* C3Hf3N8 in Imm2: PET-OMAD-S (machine-learned potential) minimum optical phonon frequency ω_min at the Γ point (imaginary modes negative) -150.5 cm-1
* Co3Pd in No. 164, uniaxial strain ∥ [0001]: -1.5%: GGA-PBEsol (remark: doubtful) magnetic moment 1.33 Bohr magnetons per atom
* Sb2SeTe2, sheet: HSE06@PBE calculated direct band gap 1.206 eV
* CdCoO2 in No. 115: LDA (remark: not the ground state) magnetic moment 0.75 Bohr magnetons per atom
* Ge4SSe7 in No. 5: HSE06@PBE calculated direct band gap 2.757 eV
* silicon: GFN1-xTB (tight binding) volume 22.0 Å³/atom [expt.: volume = 20.02 Å³/atom (diffraction)]
* Y2Re2AlSb in No. 38: SevenNet-l3i5 (machine-learned potential) (remark: without LO-TO splitting) maximum zone-center phonon frequency (no LO-TO splitting) 364 cm-1
* GeSi5 in No. 10: GGA-PBEsol cell length a 6.696 Å, lattice parameter b 3.871 Å, c-axis length 9.469 Å, mass density 2.883 g cm⁻³, average nearest-neighbour interatomic distance 2.357 Å, β (conventional cell) 90.02 degrees
* PtPdFe2 in No. 99: r²SCAN magnetic moment 1.67 Bohr magnetons per atom
* ScZnInO4 in No. 160: MACE-MPA-0 (machine-learned potential) C44 48.34 GPa, Poisson's ratio (Voigt–Reuss–Hill average) 0.335, longitudinal sound speed in the polycrystalline material 6.202 km s⁻¹, polycrystalline transverse sound velocity 3.092 km s⁻¹, Debye temperature from elastic wave velocities 438.2 K
* copper indium oxide in No. 156: GGA-PBE mean density of states in a window of roughly ±0.2 eV centred on EF 0.448 states/eV per atom, average electron speed at the Fermi level 1.865 10⁵ m/s
* WSeTe in P-6m2: rev-vdW-DF2 minimum optical phonon frequency ω_min at the Γ point (imaginary modes negative) 22.95 cm-1
* 2H delafossite silver indium oxide: HSEsol calculated band-gap energy 1.59 eV [expt.: AgInO2 (α, delafossite, R-3m): band gap = 1.9 eV]
* NbWCN in No. 156, (0001)-plane biaxial strain: +2.4%, cell clamped out of plane: WC calculated band-gap energy 0.00 eV
* Ga3AlO6 in Cm, +4.5% shear strain between [100] and [010]: SevenNet-0 (machine-learned potential) strain energy 5.888 meV/atom, τ 3.981 GPa
* Ga3AsSb2 in No. 119: GGA-PBEsol G_Hill 33.77 GPa, VRH-averaged elastic modulus E 84.43 GPa, C11 106.8 GPa, C12 21.72 GPa, C13 40.32 GPa, C33 88.06 GPa